{"compound": "Sn7C", "space_group": "Pmm2", "system": "+1.5% uniaxial strain along [001], other dimensions held", "method": "PBEsol", "lowest zone-center optical phonon frequency (negative if imaginary) [1/cm]": 32.88}
{"compound": "Al4N3As", "space_group": "Pmm2, no. 25", "method": "r²SCAN", "lowest zone-center optical phonon frequency (negative if imaginary) [1/cm]": 134.7}
{"compound": "Cu2GeSeTe2", "space_group": "Cmc21", "method": "HSE06", "theoretical band gap [eV]": 0.45}
{"compound": "CaC2", "space_group": "P4_2/mnm, no. 136", "method": "evGW0@r2SCAN", "theoretical Eg^dir [eV]": 5.097}
{"compound": "ZrHfSn", "space_group": "P4/nmm, no. 129", "method": "PET-MAD-S 1.6 (machine-learned potential)", "enthalpy of formation [eV atom⁻¹]": -0.48}
{"compound": "VCoSi", "space_group": "F-43m, no. 216", "system": "(001) plane strained biaxially by +2.4%", "method": "r²SCAN", "remark": "without LO-TO splitting", "highest Γ-point phonon frequency [1/cm]": 376}
{"compound": "ScNi2Si2", "space_group": "I4/mmm, no. 139", "method": "LDA+U", "density of states within about 0.4 eV of the Fermi energy [states/eV per atom]": 0.645}
{"compound": "layered hexagonal ScN", "method": "GLLB-SC", "theoretical band gap [eV]": 1.90, "lab value": "ScN (rock salt, Fm-3m): band gap 1.2 eV (ARPES)"}
{"compound": "Ga4AlAs3N2", "space_group": "C2, no. 5", "method": "r²SCAN", "remark": "doubtful", "εs": 13.9}
{"compound": "ZrIr2SSe5", "space_group": "Cm, no. 8", "method": "TM", "density of states within about 0.2 eV of the Fermi energy [states/eV per atom]": 0.480}
{"compound": "Ta7Mo", "space_group": "P4/mmm, no. 123", "method": "PET-OMat-S (machine-learned potential)", "enthalpy of formation [eV atom⁻¹]": -0.03}
{"compound": "ZrV3B4", "space_group": "Pmm2, no. 25", "method": "LAK", "density of states within about 0.2 eV of the Fermi energy [states/eV per atom]": 0.301}